Computed values

[HSE06] KAl(SeO4)2 (space group P-3, #147): calculated least direct gap = 6.01 eV
[linear response in LDA] LiRuGa2 (space group Fm-3m, #225): largest Stoner factor = 0.39
[r2SCAN] Lu4Pt3Si (space group Pmn21): spin polarisation of the current, negative for the minority spin = 0.0 %, lowest plasma frequency of any direction = 1.08 eV, highest plasma frequency of any direction = 2.00 eV, resistivity times mean free path = 44.6 10⁻¹⁶ Ω m², resistivity times mean free path, along the best axis = 30.6 10⁻¹⁶ Ω m², resistivity times mean free path, along the worst axis = 82.8 10⁻¹⁶ Ω m²
[r2SCAN] LiSi8 (space group Imm2, #44): formation energy = 0.06 eV per atom
[PBEsol] LiSrP (space group Pnma, #62): mean energy of the longitudinal polar phonons = 34 meV
[r2SCAN+D4] ZnCl2 (space group Pna2_1, #33): volume = 24.7 Å³ per atom; vs lab value: ZnCl2 (P21/c): volume = 25.10 Å³/atom (diffraction)
[r2SCAN] Al3BS6 (space group Cm, #8): magnetic moment = 0.00 μB per atom
[HSE06] Li3SbS4 (space group I-42m, #121): magnetic moment = 0.00 μB per atom
[r2SCAN+rVV10] CsHgScI6 (space group I-4, #82): electron effective mass = 0.49 electron masses
[r2SCAN] W3O6(BO3)2 (space group P2, #3): energy above competing phases = 37 meV/atom
[r2SCAN] RbK2Li(SO4)2 (space group P-3m1, #164): static dielectric constant = 12.6
[PBEsol, harmonic] TmRuGe (space group Pnma): top of the phonon spectrum by PBEsol = 241 cm⁻¹, most imaginary phonon (negative, or 0 if there is none) by PBEsol = 0 cm⁻¹, lowest optical phonon at Γ (negative if imaginary) by PBEsol = 85 cm⁻¹, mean frequency of Ge's vibrations by PBEsol = 186 cm⁻¹, root-mean-square displacement of Ge along one axis at 298 K by PBEsol = 0.074 Å, root-mean-square displacement of Ge along one axis at 0 K by PBEsol = 0.0384 Å
[r2SCAN] Tl2SrO2 (space group R-3m, #166): volume = 21.3 Å³ per atom
[r2SCAN] PbSn2 (space group I4_1/amd, #141): density = 6.56 g/cm³, energy above competing phases = 88 meV/atom, cohesive energy = 3.02 eV/atom, states at Fermi level = 0.12 per eV per atom
[r2SCAN] Ti3B4Sb (space group P-6m2, #187): density = 5.76 g/cm³, cohesive energy = 6.04 eV/atom, states at Fermi level = 0.301 per eV per atom
[r2SCAN, from the optical spectrum] 1T-PtTe2: plasma energy of the free electrons = 4.30 eV; vs lab value: plasma energy = 3.43 eV (in the basal plane, at 10 K, from infrared reflectivity, on a single crystal)
[HSE06, on the structure from r2SCAN] Co2(CN2)3 (space group R-3c): electronic permittivity in HSE06 = 7.93
[r2SCAN] ZnAlSbTe (space group Cm, #8): magnetic moment = 0.00 μB per atom
[PBEsol] LiCu2Zn (space group Fm-3m): density = 6.91 g/cm³, states at Fermi level = 0.29 per eV per atom
[DD-r2SCANH with spin-orbit coupling] CsH2PO4 (space group P2_1, #4): calculated band gap = 9.92 eV
[PBEsol] SrAuSiH (space group P3m1, #156): rise of the phonon-limited resistivity with temperature at 300 K = 0.41 % per K
[r2SCAN+rVV10] BaMg4Pt (space group Cmcm): width of the hyperbolic range of photon energy = 0.00 eV, chroma C* = 6, lightness L* = 86, redness a* = -1, yellowness b* = 6, least plasma energy over polarisations = 3.19 eV
[r2SCAN+U] Cs2NaAlCl6 (space group Fm-3m, #225): formation energy = -2.10 eV per atom
[r2SCAN+rVV10] Sr2PbO4-type Cd2SnO4: volume = 12.6 Å³ per atom; vs lab value: volume = 12.51 Å³/atom (diffraction)
[r2SCAN+rVV10] CrCl2 (space group Pnnm, #58): holes' distance to the next band at their edge = 0.34 eV, electrons' least distance to the next band, among the states near their edge = 0.00 eV, holes' least distance to the next band, among the states near their edge = 0.00 eV
[the learned potential PET-OMATPES, at its own relaxed structure and not DFT's] CaYNiN (space group P4/nmm, #129): volume in a learned potential, at its own relaxed structure = 18.77 Å³ per atom, formation energy in a learned potential, at its own relaxed structures = -0.745 eV per atom, energy above rivals in a learned potential, at its own relaxed structures = 305 meV per atom
[anisotropic Eliashberg theory in r2SCAN] LiTa2S4 (space group P-3m1, #164): superconducting temperature by anisotropic Eliashberg theory in r2SCAN = 3.8 K
[anisotropic Eliashberg theory in PBEsol] AuCu3-type LuGa3: superconducting temperature by anisotropic Eliashberg theory = 1.5 K; vs lab value: superconducting temperature = 2.3 K
[r2SCAN] CsLiO (space group P2_1/c, #14): volume = 20.4 Å³ per atom
[HSE06+D3] Cs2Te (space group Pnma): formation energy = -1.21 eV per atom; vs lab value: formation enthalpy = -363 kJ/mol, or -1.254 eV per atom (at 298.15 K, by solution calorimetry)
[a learned potential, which relaxed it where DFT didn't] Cs3Tl5 (space group P4/mmm, #123): volume, as a learned potential alone relaxes it = 43.00 Å³ per atom, formation energy, as a learned potential alone relaxes it = -0.115 eV per atom, energy above rivals, as a learned potential alone relaxes it = 63 meV per atom
[isotropic Eliashberg theory in PBEsol] SrBeSi (space group P-6m2, #187): superconducting temperature by isotropic Eliashberg theory = 0.2 K